Computed values

PBE gives Ge2HfZrO6 [P4/mmm] a cell volume per atom of 13.9 Å3/atom.
PBE gives NbMnFe4 intermetallic [P-6m2] ((0001) biaxial strain, ε = +2%) a cell volume per atom of 13.1 Å3/atom.
PBEsol+D3(BJ) gives wurtzite InAs [P63mc] a cell volume per atom of 27.9 Å3/atom. In experiments on InAs (F-43m), the volume is 27.79 Å³/atom (diffraction).
LDA predicts that Cd2SbBr [P3m1] (at 4 gigapascals) has a cell volume per atom of 25.7 Å3/atom.
MACE-MPA-0 (machine-learned potential) predicts that PZT 50/50 [Amm2] ((001) biaxial strain, ε = +4.5%) has a cell volume per atom of 15.1 Å3/atom.
PBEsol predicts that Ru2GeSi [P2_1] ((001) biaxial strain, ε = -2%) has a cell volume per atom of 13.3 Å3/atom.
rev-vdW-DF2 predicts that WReS4 [P21/m] has a cell volume per atom of 18.3 Å3/atom.
PBE predicts that Be12Ti [I4/mmm] (+1.5% biaxial strain in the (100) plane) has a cell volume per atom of 8.8 Å3/atom.
MACE-MPA-0 (machine-learned potential) predicts that Mg2SSe [R3m] has a cell volume per atom of 25.2 Å3/atom.
GFN1-xTB (tight binding) gives SiSn [Imm2] ((001) biaxial strain, ε = +2.4%) a cell volume per atom of 27.6 Å3/atom.
PET-OMat-S (machine-learned potential) gives the chromium manganese boride CrMnB8 [C2/m] a cell volume per atom of 7.3 Å3/atom.
SevenNet-0 (machine-learned potential) gives the yttrium gallium aluminum nitride Y2GaAlN4 [P3m1] (at 3 gigapascals) a cell volume per atom of 14.8 Å3/atom.
PBE predicts that Pb2SeTe [R-3m] has a cell volume per atom of 32.6 Å3/atom.
PBEsol gives the indium aluminum gallium sulfide In2AlGaS6 [P1] a cell volume per atom of 23.8 Å3/atom.
PBE predicts that tetragonal SrSnO3 [I4/mcm] has a cell volume per atom of 13.7 Å3/atom. Experiment gives SrSnO3 (Pnma) a volume of 13.07 Å³/atom (diffraction).
vdW-DF-C09 gives stishovite (SiO2) [P42/mnm] a cell volume per atom of 8.0 Å3/atom. In the lab, it shows a volume of 7.76 Å³/atom (diffraction).
GFN1-xTB (tight binding) predicts that PbSi3C4 [Cm] has a cell volume per atom of 12.5 Å3/atom.
TPSS predicts that yttrium orthoaluminate [R3m] has a cell volume per atom of 10.1 Å3/atom. As measured, YAlO3 (P63/mmc) has a volume of 12.34 Å³/atom (diffraction).
LDA predicts that the cadmium zinc fluoride Cd2ZnF6 [P-3m1] has a cell volume per atom of 11.6 Å3/atom.
PBE predicts that GaAl2PAs2 [I-4m2] has a cell volume per atom of 22.7 Å3/atom.
PET-OMat-S (machine-learned potential) gives D019 La3Al a cell volume per atom of 31.2 Å3/atom.
r2SCAN gives the hafnium zirconium niobium nitride HfZr2NbN4 [R3m] a cell volume per atom of 11.7 Å3/atom.
PBE predicts that the tin zinc oxide SnZnO2 [P3m1] has a cell volume per atom of 15.8 Å3/atom.
PBEsol gives Mg3SbH3 [Pm-3m] a cell volume per atom of 20.2 Å3/atom.